Simulation summary

[MACE-MPA-0 (machine-learned potential)] rhombohedral Nb4C3 in R3m, (11-20) face, slab thickness = 4.7 Å: surface energy = 2.69 J/m²
[PBEsol] tetragonal In2GaAlN4 in I-4, neutral Al on the In site (site 2 of 2), 32-atom supercell: computed widest gap near the Fermi level = 1.050 eV, computed gap between filled and empty levels = 1.050 eV
[SevenNet-l3i5 (machine-learned potential)] cubic ZrCo2 in Fd-3m, neutral Co vacancy, Zr-rich environment, 24 atoms per supercell: formation energy = 1.47 eV
[WC] alpha-LiAlO2 in R-3m, P substituting for O, under -0.75% of biaxial strain in the (0001) plane ({111} on the underlying cubic axes), 1 in 14: net spin moment of the cell = 1 μB, largest spin moment on one atom = 0.261 μB
[rVV10] SiC in Imm2, neutral C vacancy, under +2.25% of biaxial strain in the (110) plane, 32-atom cell: computed widest gap near the Fermi level = 0.679 eV, computed gap between filled and empty levels = 0.171 eV; vs experiment: undoped SiC (6H, P63mc): band gap 3.0 eV (UV-Vis-NIR transmission)
[RPBE] Ti2C in I41/amd, O substituting for C, 1 in 8: density of states within about 0.4 eV of the Fermi level = 0.573 states/eV per atom
[MACE-MPA-0 (machine-learned potential)] TiSiO4 in C2/m: volume = 10.3 Å³ per atom
[HSE06@PBE] zinc-blende SiGe in F-43m, (110) surface, 9.8 Å film, hydrogen-capped: electron affinity = 3.18 eV
[r²SCAN] tetragonal Ga5P3As2 in I-4m2, (100) face, slab thickness = 7.9 Å (remark: doubtful: it includes the strain energy of another functional's geometry): surface energy = 0.81 J/m²
[LDA] hexagonal Ta5VN6 in P-6: formation energy = -1.52 eV per atom
[PBE] tetragonal rubidium tetrachloropalladate (Rb2PdCl4) in P4/mmm: computed band gap = 1.68 eV
[r²SCAN] trigonal HfRuP in P31m: lattice constant a = 6.395 Å, lattice constant c = 3.771 Å
[PBE] Ta3Mo3Al2C4 in P3m1 (remark: doubtful: it includes the strain energy of another functional's geometry): formation energy = -0.42 eV per atom
[PBE+D3(BJ)] 4H-tin disulfide: computed band gap = 1.05 eV; vs experiment: band gap 2.22 eV (4-layer polytype, optical absorption)
[PW91] tetragonal MgHf2N3I in P4/mmm: volume = 15.3 Å³ per atom
[PBE] Li5CuCl6 in P3m1, Mg substituting for Li (site 2 of 5), 1 in 15: lattice constant a = 3.966 Å, lattice constant c = 18.95 Å, mean distance from the doped site to its 4 nearest neighbours = 2.505 Å, change in volume per atom = 2.754 %